Calculated properties

[Stillinger-Weber (force field)] CdHg4S5 (R3m), -0.8% biaxial strain in the (0001) plane: volume = 24.8 Å³/atom
[LDA] GeP, sheet: ionization energy = 5.85 eV
[PBEsol] InAg (P4/mmm), -0.5% (100) biaxial strain: lattice constant c = 4.164 Å, density = 9.339 g/cm³, mean distance to the nearest neighbour = 3.015 Å, shortest distance from Ag to its first shell of neighbours = 3.015 Å, longest distance from Ag to its first shell of neighbours = 3.106 Å, strain normal to the (100) plane = 0.963 %
[GW (G0W0 from PBE)] tetragonal HfO2: calculated band gap = 6.02 eV; vs experiment: HfO2 (monoclinic, P21/c): band gap 5.54 eV (single crystal, optical measurement quoted from earlier work)
[HSE03] MnCdAg2Cl6 (R3): net moment = 0.50 μB/atom
[LDA] 1T-PtSe2 (P-3m1), +1% uniaxial strain along [0001]: volume = 19.3 Å³/atom; vs experiment: unstrained PtSe2 (P-3m1): volume 20.18 Å³/atom (diffraction)
[SCAN] FeNi (Pm-3m), on the lattice of FePd: net moment = 2.05 μB/atom; vs experiment: unstrained Fe0.5Ni0.5 (alloy, Fm-3m): saturation moment per atom 1.69 μB (experimental value quoted from Swartzendruber et al.)
[MACE-MPA-0 (machine-learned potential)] GaSc2YN4 (P4/mmm) (remark: without LO-TO splitting): top optical phonon = 682 cm-1
[PBEsol+D3(BJ)] CdTe: transverse speed of sound in a polycrystal = 1.463 km/s, elastic Debye temperature = 152.8 K; vs experiment: transverse speed of sound 1.7 km/s (zincblende, 300 K), Debye temperature 164 K (sphalerite, 0 K)
[MACE-MPA-0 (machine-learned potential)] W4GaAlC2 (P-6m2): shear modulus (Hill average) = 92.85 GPa, Young's modulus (Hill average) = 243.7 GPa, elastic constant C11 = 328.0 GPa, elastic constant C12 = 153.5 GPa, elastic constant C13 = 172.8 GPa, elastic constant C33 = 296.3 GPa
[PBE] PdCoFe2 (Amm2), cell parameters taken from Fe2CoNi: density of states within about 0.4 eV of the Fermi level = 0.933 states/eV per atom, spin polarisation near the Fermi level = -40.57 %, largest spin moment on one atom = 2.725 μB
[PBEsol] TiSiO4 (F-43m): shear modulus (Hill average) = 25.66 GPa, Young's modulus (Hill average) = 71.69 GPa, elastic constant C11 = 138.6 GPa, elastic constant C12 = 104.6 GPa, elastic constant C44 = 33.86 GPa, Poisson's ratio (Hill average) = 0.397
[PET-OMat-S (machine-learned potential)] GaInPAs (R3m), +1% biaxial (0001) strain at constant perpendicular cell length (remark: without LO-TO splitting): top optical phonon = 298 cm-1
[LDA] ordered SnS0.5Se0.5, two-dimensional structure, cell parameters taken from Ge2SSe: electron affinity = 3.29 eV
[PET-MAD-S 1.6 (machine-learned potential)] PbSn3O4, two-dimensional structure, uniaxial strain of +1.6% in the sheet plane, transverse to the shortest primitive vector: energy relative to the unstrained cell = 2.243 meV/atom, uniaxial stress, positive in tension = 1.240 N/m
[PBE+rVV10L] VMoS2Se2 (P-6m2), +1.5% biaxial (0001) strain at constant perpendicular cell length: net moment = 0.12 μB/atom
[PBEsol] WTaSe4, two-dimensional structure, cell parameters taken from TaWS4: density of states within about 0.2 eV of the Fermi level = 0.663 states/eV per atom
[MACE-MPA-0 (machine-learned potential)] AlCoRuTa (P4mm), at 6 GPa (remark: without LO-TO splitting): top optical phonon = 358 cm-1
[r2SCAN] AuPd (I4/mmm) (remark: doubtful: the average over energy may be far from the value at the Fermi level itself, and can even change the other way): density of states within about 0.4 eV of the Fermi level = 0.688 states/eV per atom
[PBE+D3(BJ)] GaIn3Se2S2 (P3m1), +1.5% (0001) biaxial strain: strain normal to the (0001) plane = -0.999 %
[PBEsol] PdPtSe2S2, sheet, +1.5% uniaxial strain along a shortest lattice vector: ionization energy = 5.35 eV
[LDA] MnS (Fm-3m) (remark: not the ground state): density of states within about 0.2 eV of the Fermi level = 0.716 states/eV per atom, mean Fermi velocity = 5.501 10⁵ m/s, spin polarisation near the Fermi level = -26.86 %, largest spin moment on one atom = 3.544 μB; vs experiment: ordered moment 4.54 μB (for Mn, at 4.2 K, by neutron diffraction)
[PBE] Mo3W3B2P2 (Amm2), +1% (001) biaxial strain: density of states within about 0.2 eV of the Fermi level = 0.549 states/eV per atom, energy relative to the unstrained cell = 3.292 meV/atom, mean in-plane stress, positive in tension = 4.037 GPa
[PBE] SnSrLi2S4 (I-42m): calculated smallest direct gap = 2.473 eV; vs experiment: band gap 3.1 eV (tetragonal)